Compound & Space group & Case & Method & Remark & Calculated bandgap energy [eV] & experiment \\
\hline
NH4KC2O4·H2O & P-1, no. 2 & - & HSE06 & - & 5.18 & - \\
Mo3Al2B12 & Cmmm, no. 65 & - & r2SCAN & - & 0.00 & - \\
Hg3Te2S & P-4m2, no. 115 & - & r²SCAN+rVV10 & - & 0.00 & - \\
Sr4BeSb2Te2 & Pccm, no. 49 & - & r²SCAN+rVV10 & - & 0.70 & - \\
Mg2PdF6 & P4_2/mnm, no. 136 & - & HSE06 & - & 4.25 & - \\
LaHI2 & P6_3/mmc, no. 194 & - & r²SCAN+rVV10 & - & 3.37 & - \\
NiBe16Si16As32 & P2, no. 3 & - & HSE06 & - & 1.19 & - \\
SrPdAs & P6_3/mmc, no. 194 & - & HSE06 & - & 0.00 & - \\
Li3Ag9Te2 & P-3 & - & r2SCAN & - & 0.00 & - \\
tetragonal indium monotelluride & - & - & HSE06 & - & 0.14 & band gap 0.4 eV (tetragonal TlSe-type, 77 K, scanning tunnelling spectroscopy) \\
DyTaO4 & C2/c & - & HSE06 & 4f levels left out & 5.71 & - \\
sodium orthoniobate & P4_122, no. 91 & - & r2SCAN & - & 4.39 & - \\
LaRhPO & P4/nmm, no. 129 & - & r2SCAN & - & 0.00 & - \\
Ba3PbSn4O12 & P4mm, no. 99 & - & DD-RSH-CAM with spin-orbit coupling & - & 3.63 & - \\
Ca3FeScSi3O12 & Ia-3, no. 206 & - & r²SCAN+U & - & 3.04 & - \\
Sr3Zn2Sc2As2O5 & I4/mmm, no. 139 & - & HSE06 & - & 1.53 & - \\
VO(AsO4) & P4/n & - & HSE06 & - & 3.79 & - \\
KAuIn3Pb & Cmcm & - & r2SCAN & - & 0.00 & - \\
Ta2V2WMo2As2 & I4/mmm, no. 139 & - & r²SCAN+rVV10 & - & 0.00 & - \\
Mn2FeOs5 & Amm2, no. 38 & - & r2SCAN & - & 0.00 & - \\
GdYSc3GaO6(O2)3 & P1, no. 1 & - & HSE06 & - & 5.14 & - \\
ThOs2P2 & I4/mmm, no. 139 & - & HSE06 & - & 0.00 & - \\
Ti4CrC5 & I4/m, no. 87 & - & r2SCAN & - & 0.00 & - \\
Ba3VSe5 & I4/mcm, no. 140 & - & HSE06 & - & 1.24 & - \\
InAlCl4 & P2_12_12_1, no. 19 & - & HSE06 & - & 4.84 & - \\
pyrochlore lanthanum stannate & - & - & HSE06 & - & 4.39 & band gap 4.5 eV (pyrochlore) \\
Fe2Cr4O15 & C2, no. 5 & - & r²SCAN+U+rVV10 & - & 1.71 & - \\
AsPS3 & P2_1/c, no. 14 & start: r²SCAN & GW (G0W0@r²SCAN) & - & 3.02 & - \\
RbGeCl3 & P21/m & - & HSE06 & - & 4.62 & optical gap 3.9 eV (powder, UV-visible absorption edge) \\
Ta4Mo9As4 & C2/m & no spin & r2SCAN & - & 0.00 & - \\
Rb3LiMg4Te4Br4 & P-43m, no. 215 & - & HSE06 & - & 3.76 & - \\
KBiTeO6 & P312, no. 149 & - & HSE06 & - & 3.09 & - \\